Calculated properties

| Crystal | Symmetry | Case | Method | Remark | Result | lab value |
|---|---|---|---|---|---|---|
| orthorhombic Sr2Pd2FeRuGe4 | C222, No. 21 | - | optB86b-vdW | doubtful | largest spin moment on one atom 0.000 μB | - |
| ScVF6 | Fm-3m | - | HSE06 | - | largest spin moment on one atom 1.884 μB | - |
| orthorhombic copper(II) stannate | Pnma, No. 62 | - | LDA+U | - | largest spin moment on one atom 0.747 μB | - |
| orthorhombic DySBr | Pmmn, No. 59 | - | rVV10 | - | largest spin moment on one atom 4.841 μB | - |
| quaternary Heusler MnFeCoSi | - | - | vdW-DF-cx | - | largest spin moment on one atom 2.578 μB | ordered moment 2.22 μB (polycrystal, for Mn, 295 K, XMCD sum rules) |
| monoclinic AuMnO2 | C2/m, No. 12 | - | r²SCAN | not the ground state | largest spin moment on one atom 3.514 μB; density of states within about 0.2 eV of the Fermi level 0.050 states/eV per atom; spin polarisation near the Fermi level 99.65 % | - |
| tetragonal La2FeAlO6 | I4/m, No. 87 | +1.5% (001) biaxial strain | r²SCAN | not the ground state; doubtful: two programs disagree under PBEsol | largest spin moment on one atom 4.025 μB; energy relative to the unstrained cell 4.982 meV/atom | - |
| orthorhombic MgNiO2 | Pmmm, No. 47 | - | N12 | - | largest spin moment on one atom 1.208 μB | - |
| rhombohedral BaCrF6 | R-3, No. 148 | - | HSE06 | - | largest spin moment on one atom 1.733 μB | - |
| rhombohedral YCrF6 | R-3, No. 148 | - | WC | - | largest spin moment on one atom 2.688 μB | - |
| cubic CuGa5O8 | F-43m, No. 216 | - | HSE06 | - | largest spin moment on one atom 0.000 μB | - |
| EuLiSF | P4/nmm | - | LDA (VWN) | - | largest spin moment on one atom 6.776 μB | - |
| tetragonal Tl2MnSnS4 | I-42m, No. 121 | - | LDA | - | largest spin moment on one atom 4.601 μB | - |
| cubic Ba2RuInO6 | Fm-3m, No. 225 | - | r²SCAN | not the ground state | largest spin moment on one atom 1.759 μB | - |
| copper(II) molybdate-III | P-1, No. 2 | -4.5% (010) biaxial strain | HSE06 | not the ground state | largest spin moment on one atom 0.767 μB; energy relative to the unstrained cell 29.56 meV/atom; mean in-plane stress, positive in tension -9.734 GPa | - |
| cubic Eu2FeH6 | Fm-3m, No. 225 | - | N12 | - | largest spin moment on one atom 6.659 μB | - |
| monoclinic CuNiGe3O8 | Cm, No. 8 | -2.25% (100) biaxial strain | r²SCAN | - | largest spin moment on one atom 1.673 μB; mean in-plane stress, positive in tension -10.57 GPa | - |
| LiNiBr4 | I-4 | - | HSE06 | - | largest spin moment on one atom 1.822 μB | - |
| orthorhombic ErSBr | Pmmn, No. 59 | - | rVV10 | - | largest spin moment on one atom 2.826 μB | - |
| orthorhombic cuprous chromite | Cmcm, No. 63 | -3% uniaxial strain parallel to [100] | B3PW91 | - | largest spin moment on one atom 2.807 μB | CuCrO2 (R-3m): ordered moment 2.8 μB (for Cr, give or take 0.2, the largest moment of an elliptical helix, at 5 K, by neutron diffraction, on a single crystal) |
| rhombohedral LiFeF6 | R-3, No. 148 | sheared by +3.6% between the [0001] and [11-20] axes | PBEsol0 | - | largest spin moment on one atom 2.550 μB; energy relative to the unstrained cell 0.888 meV/atom; shear stress 0.667 GPa | - |
| orthorhombic ordered Cs1.5Rb0.5NiO2 | Amm2, No. 38 | - | BEEF-vdW | - | largest spin moment on one atom 1.202 μB; energy of mixing from Cs2NiO2 and Rb2NiO2 in the I4/mmm structure 5.863 meV/atom | - |
| trigonal Mg3Mn3Se4Te2 | P3m1, No. 156 | - | HSE06 | not the ground state | largest spin moment on one atom 4.617 μB | - |
| hexagonal CsNdS2 | P6_3/mmc, No. 194 | +1.5% (0001) biaxial strain | PBEsol | - | largest spin moment on one atom 2.917 μB; energy relative to the unstrained cell 2.957 meV/atom; mean in-plane stress, positive in tension 1.156 GPa | - |